Computed values

- Zn<sub>6</sub>S<sub>2</sub>SeTe<sub>3</sub> in Cm: PBEsol atomic volume 24.5 Å3/atom
- HgS in P6<sub>3</sub>mc, initial symmetry P63mc, configuration 2: r²SCAN atomic volume 26.2 Å3/atom; vs measured: HgS (F-43m): volume = 25.05 Å³/atom (diffraction)
- WO<sub>2</sub>Se in P4/mmm: PBE atomic volume 18.3 Å3/atom
- ordered Sn<sub>0.2</sub>Si<sub>0.8</sub>C in R3m, under 9 GPa pressure: GFN1-xTB (tight binding) atomic volume 11.2 Å3/atom